First-principles data

When MnCdOS (space group Pmmn) (spins parallel) is calculated with HSE06 hybrid DFT, the largest atomic spin magnetic moment is 4.334 Bohr magnetons. When the titanium vanadium chromium nitride TiVCr2N4 (space group Pmmm) is calculated with PET-OMat-S (machine-learned potential), the cell volume per atom is 9.0 Å^3/atom. We ran DFT (PBEsol) on the ruthenium silver fluoride RuAgF6 (space group P-31c) and found that its E_form is -1.59 eV/atom. We ran PET-OMat-S (machine-learned potential) on In2Al4N3P3 (space group P3m1) and found that its incompressibility is 96 GPa. We ran r²SCAN+D3(BJ) on Zr3Te2 (space group I4/mmm) and found that its a is 3.747 Å, its lattice parameter c is 18.08 Å, its ρ is 6.920 g/cm3, its average nearest-neighbour interatomic distance is 2.948 Å, its minimum first-shell coordination distance d_min of Te is 2.928 Å and its longest Te–neighbour distance in the first coordination sphere is 3.027 Å. We ran HSE06@PBE on ordered Ba0.5Sr0.5ZrO3 (space group Amm2) (+2% biaxial strain in the (100) plane, other dimensions held) and found that its computed VBM–CBM gap is 5.16 eV. We ran vdW-DF-cx on HfNbS3Te (space group P3m1) (+1.5% uniaxial strain along [1-100], other dimensions held) and found that its density of states within about 0.2 eV of the Fermi energy is 0.551 states/eV per atom. We ran SevenNet-l3i5+D3(BJ) (machine-learned potential) on Na2H4InO4F (space group P4/nmm) and found that its c44 is 16.89 GPa, its polycrystalline Poisson's ratio ν (Hill average) is 0.330, its longitudinal wave speed c_L in a polycrystal is 4.121 km s⁻¹, its transverse sound velocity v_t of the polycrystalline aggregate is 2.078 km s⁻¹ and its Debye temperature from elastic constants is 299.7 K. We ran r2SCAN meta-GGA on the Au-Sn-Bi compound Au2SnBi (space group P-6m2) and found that its cell volume per atom is 24.5 Å^3/atom. When the nickel antimonide Ni3Sb (space group I4/mmm) is calculated with PET-OMat-S (machine-learned potential), the cell volume per atom is 12.9 Å^3/atom. Experimentally, Ni3Sb (Pmmn) has a volume of 13.02 Å³/atom (diffraction). We ran r2SCAN meta-GGA on the beryllium selenide BeSe2 (space group Pnnm) (at 2 GPa) and found that its cell volume per atom is 17.3 Å^3/atom. When Ca2Rh3Pt (space group R-3m) (at 7.5 GPa) is calculated with r2SCAN meta-GGA, the cell volume per atom is 17.1 Å^3/atom. When GdVO4 (space group I41/amd) is calculated with PBEsol+U+SOC, the net magnetic moment μ is 1.16 μB per atom. When the Cr-Pt-Ag compound CrPt9Ag2 (space group P4/mmm) is calculated with MACE-MPA-0 (machine-learned potential) (remark: without LO-TO splitting), the highest phonon wavenumber at q = 0 (without LO–TO splitting) is 202 cm-1. When ordered In0.6Ga0.4P0.4As0.6 (space group Imm2) is calculated with PET-OMat-S (machine-learned potential), the cell volume per atom is 26.0 Å^3/atom. When Sr2CaPBi (space group P4/mmm) is calculated with DFT (PBEsol), the c44 is 17.79 GPa, the polycrystalline Poisson's ratio ν (Hill average) is 0.215, the longitudinal wave speed c_L in a polycrystal is 3.966 km s⁻¹, the transverse sound velocity v_t of the polycrystalline aggregate is 2.389 km s⁻¹ and the Debye temperature from elastic constants is 240.7 K. We ran HSE06 hybrid DFT on the rubidium sodium chromium iodide Rb2NaCrI6 (space group P-3m1) and found that its largest atomic spin magnetic moment is 3.234 Bohr magnetons. When ZnBa2SeO6 (space group Fm-3m) (-1.2% uniaxial strain along [001]) is calculated with SevenNet-0 (machine-learned potential), the strain energy E_s is -6.450 meV/atom and the uniaxial stress (tension positive) is 1.782 GPa. We ran DFT (PBEsol) on the nickel platinum silicide NiPtSi2 (space group Pmc2_1) (on the lattice of IrPtSi2) and found that its density of states within about 0.2 eV of the Fermi energy is 0.284 states/eV per atom, its G_Hill is 68.44 GPa, its modulus of elasticity (Hill average) is 173.0 GPa, its polycrystalline Poisson's ratio ν (Hill average) is 0.264, its longitudinal wave speed c_L in a polycrystal is 4.900 km s⁻¹ and its transverse sound velocity v_t of the polycrystalline aggregate is 2.775 km s⁻¹. We ran SevenNet-0 (machine-learned potential) on ordered Sn1.5GeSi0.5N4 (space group R3m) and found that its cell volume per atom is 11.6 Å^3/atom. When ordered Hf0.75Ti0.25O2 (space group R-3m) (at 8 GPa) is calculated with DFT (PBEsol), the cell volume per atom is 9.9 Å^3/atom. We ran HSE06 hybrid DFT on the Au-Zn compound Au5Zn3 (space group P4/mmm) and found that its computed VBM–CBM gap is 0.00 eV. We ran r²SCAN-L on InGa2Sb3As6 (space group P3m1) (remark: doubtful: it includes the strain energy of another functional's geometry) and found that its E_form is -0.04 eV/atom. We ran r²SCAN+D3(BJ) on 2H-NbSe2 (space group P6_3/mmc) (remark: doubtful: a label or description may not fit the structure that was computed) and found that its ρ is 6.230 g/cm3 and its lattice parameter c is 12.91 Å. Measurements on it find a density of 6.3 g/cm³ (hexagonal, 298 K) and a = 3.446, c = 12.554 Å (powder X-ray diffraction).